First-principles data

Be2Mn (space group P63/mmc) by PBE -> mean atomic volume 8 Å^3/atom
Hf3TiO8 (space group P-4m2) by PET-OMat-S (machine-learned potential) -> mean atomic volume 11 Å^3/atom
ThGeO4 (space group I41/a), -0.75% biaxial strain in the (001) plane by r²SCAN -> mean atomic volume 13 Å^3/atom; vs expt.: unstrained ThGeO4 (I41/amd): volume 14.24 Å³/atom (diffraction)
Zn2CdO3 (space group Cmc21) by PET-OMat-S+D3(BJ) (machine-learned potential) -> mean atomic volume 13 Å^3/atom
Pb2Hg2S3Se (space group P3m1), at 3 GPa by PBEsol -> mean atomic volume 29 Å^3/atom
Ge4S2SeTe (space group Pm), +3% biaxial strain in the (001) plane by rev-vdW-DF2 -> mean atomic volume 25 Å^3/atom
CaSnCl4 (space group P4/nmm), at 1 GPa by rev-vdW-DF2 -> mean atomic volume 25 Å^3/atom
Pb2Zr2N3F3 (space group Pmmm), at 10 GPa by PBEsol -> mean atomic volume 14 Å^3/atom